{"compound": "AuPd4Fe", "space_group": "Pmmm", "system": "collinear uudd ordering", "method": "HSE", "total magnetic moment per atom [μB/atom]": 0.00}
{"compound": "C26H8F4N4S2", "space_group": "P2_1/c", "system": "pressure: 0.5 GPa", "method": "HSE06+D3", "remark": "doubtful", "electron effective mass m* [m_0]": 1.89}
{"compound": "HfLa2SrO6", "space_group": "R-3", "method": "HSE", "bulk modulus B [GPa]": 101}
{"compound": "Ni3Cu3Co2", "space_group": "Pm", "method": "PBEsol+DMFT", "largest long-lived d-shell local moment in the paramagnetic state [Bohr magnetons]": 1.269, "largest instantaneous d-shell moment m_inst [Bohr magnetons]": 1.722, "ratio of the quasiparticle effective mass to the band mass": 2.937}
{"compound": "In3B2SbAs4", "space_group": "Imm2", "system": "under uniaxial strain of -1.2% in the [100] direction", "method": "GGA-PBEsol", "remark": "doubtful", "E_strained − E_unstrained [meV atom⁻¹]": 0.766}
{"compound": "oxygen difluoride", "space_group": "Pnma", "system": "pressure: 6 GPa", "method": "HSEsol", "theoretical band gap E_g [eV]": 4.82}
{"compound": "Ti6CuCo5", "space_group": "Cmmm", "system": "-1% (100) biaxial strain", "method": "EAM (force field)", "E_strained − E_unstrained [meV atom⁻¹]": 2.189, "direction-averaged in-plane stress σ_ip (positive for tension) [GPa]": -2.510}
{"compound": "C6H18AlCl3N2", "space_group": "Pnma", "system": "under uniaxial strain of -1% in the [100] direction", "method": "rVV10", "average volume per atom [Å³/atom]": 9.8, "observed": "unstrained C6H18AlCl3N2 (Pnma): volume 10.38 Å³/atom (203 K, diffraction)"}
{"compound": "MoHf2Cd", "space_group": "P4/mmm", "method": "GGA-PBEsol", "density of electronic states g(E) within roughly 0.2 eV on either side of the Fermi level [states/eV per atom]": 0.740, "average band velocity magnitude at E_F [10⁵ m/s]": 3.820, "polycrystalline shear modulus in the Voigt-Reuss-Hill approximation [GPa]": 50.93, "E_VRH [GPa]": 134.8, "elastic stiffness coefficient c11 [GPa]": 218.1, "elastic stiffness coefficient c12 [GPa]": 104.7}
{"compound": "C7H8Se", "space_group": "P2_1", "method": "r2SCAN+D3(BJ)", "length of lattice vector a [Å]": 5.518, "cell parameter along the b axis [Å]": 4.817, "length of lattice vector c [Å]": 12.86, "crystal density [g/cc]": 1.678, "mean nearest-neighbour distance [Å]": 1.153, "conventional unit-cell parameter β [deg]": 97.84}
{"compound": "AuCuCs2Cl2Br4", "space_group": "I4/mmm", "method": "TASK", "electron effective mass m* [m_0]": 0.41}
{"compound": "SnHfSeTe3", "space_group": "Pm", "method": "rVV10", "density of electronic states g(E) within roughly 0.2 eV on either side of the Fermi level [states/eV per atom]": 0.380, "polycrystalline shear modulus in the Voigt-Reuss-Hill approximation [GPa]": 11.02, "E_VRH [GPa]": 28.96, "Poisson's ratio (Voigt–Reuss–Hill average)": 0.314}
{"compound": "AgBGe4N4", "space_group": "P-43m", "method": "r²SCAN", "electron effective mass m* [m_0]": 0.54}
{"compound": "TiHgCu2S2Se2", "space_group": "Fmm2", "method": "r²SCAN", "electron effective mass m* [m_0]": 0.64}
{"compound": "Al6VTa", "space_group": "Cmmm", "system": "-1% (010) biaxial strain", "method": "r²SCAN", "density of electronic states g(E) within roughly 0.4 eV on either side of the Fermi level [states/eV per atom]": 0.194, "E_strained − E_unstrained [meV atom⁻¹]": 3.483, "direction-averaged in-plane stress σ_ip (positive for tension) [GPa]": -3.725}
{"compound": "Zr3SSe3Te2", "space_group": "Cm", "method": "r2SCAN+rVV10", "density of electronic states g(E) within roughly 0.2 eV on either side of the Fermi level [states/eV per atom]": 0.102}